Computed values

r²SCAN predicts that K1 La1 Se2 (R-3m) has an E_f of -2.1 eV/atom. r²SCAN+rVV10 gives In3 Se2 (R-3m) a calculated energy gap of 0.0 eV. r²SCAN+U predicts that Mg24 Ni3 O32 Sn1 Zn4 (I4/mmm) has a G of 98 GPa and an E of 246 GPa. r²SCAN gives γ-titanium monoaluminide (spin polarisation off) an E_f of -0.4 eV/atom. Experimentally, TiAl (P4/mmm) has a formation enthalpy of -72.7 kJ/mol. r²SCAN+rVV10 predicts that Sb2Se3 (P21/c) has a magnetic moment of 0.0 Bohr magnetons per atom. r²SCAN gives the (010) Nb1 Pt3 surface (Pmmn) (remark: on (010), O next to Nb, H to Nb and Pt) a r²SCAN barrier height ΔE‡ for dissociating adsorbed H2O of 0.50 eV and an ETS for H2O dissociation in r2SCAN of -0.529 eV. HSE06, as a correction to r²SCAN+rVV10 predicts that the (010) Cd1 Na1 Tb1 Te3 surface (Cmcm) (remark: 4f levels left out) has a HSE06 ionization potential of 4.60 eV and a depth of the HSE06 conduction band minimum below the vacuum level of 2.54 eV. PBEsol gives L21 Ni2VAl an E_f of -0.4 eV/atom. r²SCAN+rVV10 predicts that Ag8 Fe1 Hg8 Sb7 Se16 (P1) has a mass density of 7.63 g/cm^3, an E_compound − E_competing phases of 61 meV per atom, a cohesive energy of 2.62 eV/atom and a D(EF) of 0.01 per eV per atom. r²SCAN predicts that the (001) calcium monosilicide surface (Pnma) has a surface energy per unit area of 1.0 J m-2. r²SCAN+rVV10 predicts that interstitial Fe in Cd3Se2S (Cc) has a partial atomic volume of a single added Fe atom of 22.6 Å³ and a net spin moment change of the simulation cell after inserting one iron atom of 3.1 Bohr magnetons. r²SCAN+rVV10 predicts that CuZn2AlSe4 (I-42m) has an incompressibility of 71 GPa. DD-r²SCANH with spin-orbit coupling predicts that m-zirconium oxide has a calculated energy gap of 6.0 eV. As measured, it has a band gap of 5.5 eV. r²SCAN+rVV10 predicts that La5 S2 Te5 (C2/m) has an E_f of -2.0 eV/atom. r²SCAN gives Fe2 Ge3 Mn3 (P6_3/mcm) a mass density of 7.51 g/cm^3, an E_compound − E_competing phases of 15 meV per atom, a cohesive energy of 3.98 eV/atom and a D(EF) of 0.44 per eV per atom. r²SCAN gives the (331) full-Heusler Pd2HfGa surface a surface energy per unit area of 1.6 J m-2. r²SCAN gives the (012) surface of Y3Ag3Ga8 (Immm) a work function φ of 3.9 eV. r²SCAN+rVV10 gives Ce3 Li1 Se4 (Pm-3m) a mass density of 5.83 g/cm^3, an E_compound − E_competing phases of 2 meV per atom, a cohesive energy of 5.21 eV/atom and a D(EF) of 0.42 per eV per atom. r²SCAN gives S at infinite dilution in C2 Hf1 Zr3 (P-3m1) a C-site substitutional solution enthalpy of S of -3.39 eV, an enthalpy of solution of S substituting for C at the solubility limit of 0.60 eV and a relaxation volume of S on the C site of 6.0 Å³. r²SCAN+U gives Ba7 O48 Pb1 W16 (C2/m) a mass density of 7.25 g/cm^3 and an E_compound − E_competing phases of 69 meV per atom. r²SCAN+rVV10 gives Y3CuSn2 (Pnma) an incompressibility of 70 GPa. r²SCAN+rVV10 predicts that CoZr6Cl15 (Im-3m) has a volume of 24 A^3/atom. RPBE predicts that the (01-12) surface of Y3AsS2 (P-3m1) has a RPBE ΔE_ads(*H) of 0.12 eV, an E_ads of OH (RPBE) of -1.36 eV and a RPBE adsorption energy difference ΔE_H − ΔE_OH of 1.48 eV. PBE0 gives Ca3 F40 Pb1 Ti8 (Cm) a volume of 16 A^3/atom.